Simulation summary

At the HSE06 hybrid DFT level, BaIrSiO6 (P312) (remark: doubtful) shows a calculated VBM–CBM gap of 0.96 eV.

According to HSE06 hybrid DFT, ordered Zr₀.₅Ti₀.₅O₂ (#109) has a calculated VBM–CBM gap of 3.91 eV. Measurements on Zr0.5Ti0.5O2 (alloy, Pbcn) find a band gap of 3.65 eV (diffuse reflectance at room temperature).